DFT results

| Compound | Space group | System | experiment | Method | Remark | Calculated Eg^dir [eV] |
|---|---|---|---|---|---|---|
| tetragonal ordered KTa0.5Nb0.5O3 | #123 | +1% biaxial strain in (110), no Poisson relaxation | - | HSE06@PBE | - | 3.793 |
| NiAs-type magnesium telluride | #194 | - | MgTe (F-43m): band gap 3.67 eV (2 K) | GW (G0W0@PBE) | - | 3.018 |
| cubic caesium auride (CsAu) | #221 | -2.25% uniaxial deformation along [111] | - | HSE | - | 1.175 |
| rhombohedral ordered ZnS0.8Se0.2 | #160 | -0.75% uniaxial deformation along [11-20] | - | GGA-PBE | - | 1.443 |
| Ag2GaAlO4 | P-3m1 | - | - | GW (G0W0@PBE) | - | 3.701 |
| B8N6PAs | Pmm2 | - | - | PBE0 | doubtful: the step to a band edge, which was taken from another method's bands, may not hold here | 1.811 |
| Mg6SiO8 | P63mc | - | - | r2SCAN0 | - | 3.072 |
| trigonal GeSi5 | #156 | (0001)-plane biaxial strain: +1.5% | - | GW (G0W0@PBE) | - | 1.611 |
| monoclinic ordered MgS0.25Se0.75 | #8 | - | - | GGA-PBEsol | - | 2.640 |
| monoclinic PbSnGe2Se4 | #6 | (001)-plane biaxial strain: +0.75% | - | HSE03 | - | 1.000 |
| cubic TiRuLa2O6 | #225 | at 15 GPa | - | PBE0 | - | 2.855 |
| rock-salt sodium bromide | - | (111)-plane biaxial strain: -1.5% | unstrained NaBr (NaCl structure, Fm-3m): band gap 7.5 eV | PBEsol+SOC | - | 3.770 |